Simulation summary

At the HISS level, W3Au in Pm-3n (-0.8% uniaxial strain along [111]) shows a computed bandgap of 0.00 eV.

At the HISS+SOC level, AgTeS2 in Pmn21 (+2% biaxial strain in the (010) plane) shows a computed bandgap of 0.00 eV.

At the DFT-HSE06 level, Ca2Pd3As in R-3m shows a computed bandgap of 0.00 eV.

At the GW (G0W0@PBEsol) level, Cs3H2F in No. 71 shows a computed bandgap of 4.96 eV.

At the r2SCAN+D3(BJ) level, BiTe in No. 225 ((001) in-plane biaxial strain of +1.5%) shows a computed bandgap of 0.00 eV.

At the HSE06+D3(BJ) level, CsAs4N3O6 in No. 191 shows a computed bandgap of 4.06 eV.

According to HSE06+D3, Te2I in No. 12 (strained +4.5% in shear between [001] and [010]) has a computed bandgap of 0.98 eV. When unstrained Te2I (phase not stated) is measured, the band gap is 0.69 eV (single crystal, thermal gap from conductivity, electrical conductivity vs temperature).

According to DFT-HSE06, Cu5Zn4Ga in No. 123 (with the lattice vectors of Cu5Zn4Sn) has a computed bandgap of 0.00 eV.

At the rSCAN level, fluorite-type LaH2 shows a computed bandgap of 0.00 eV. As measured, it has a band gap of 0 eV (a metal, no gap).

According to rev-vdW-DF2, CO2 in Pnma (at 1 GPa) (remark: doubtful: the pseudopotential, basis or grid may have caused an error) has a computed bandgap of 7.16 eV.

According to BLYP, ScBiO4 in Cmmm has a computed bandgap of 0.00 eV.

At the DFT-PBEsol level, CaMo2O4 in No. 141 shows a computed bandgap of 0.00 eV.

At the DFT-HSE06 level, Y2Ag2Ga3 in No. 12 shows a computed bandgap of 0.00 eV.

According to DFT-HSE06, SnPt2S4Se2 in No. 156 has a computed bandgap of 1.15 eV.

According to DFT (LDA), B3AlN2As2 in No. 6 has a computed bandgap of 0.00 eV.

At the vdW-DF3-opt2 level, Zr4PbC2Se in No. 187 shows a computed bandgap of 0.00 eV.

According to DFT-HSE06, Al4AsSb3 in Fmm2 has a computed bandgap of 1.69 eV.

At the rVV10 level, C8H8ClNO6 in No. 2 shows a computed bandgap of 2.50 eV.

At the SOGGA level, AgZn5 in No. 189 shows a computed bandgap of 0.00 eV.

According to DFT-HSE06, CdAl4As2P2S in No. 6 ((001) in-plane biaxial strain of +0.75%) has a computed bandgap of 2.19 eV.

According to DFT-HSE06, LiKSO4 in No. 82 (with the lattice vectors of LiAgSO4) has a computed bandgap of 7.74 eV.

According to DFT (LDA), HfZrCu2Ga2 in P-6m2 has a computed bandgap of 0.00 eV.

At the v2-sregTM level, CuBS2 in No. 122 shows a computed bandgap of 1.76 eV. In experiments on it, the band gap is 3.61 eV (powder, UV-Vis diffuse reflectance).

According to rVV10, Sb4TeSe3Cl4 in No. 156 has a computed bandgap of 0.74 eV.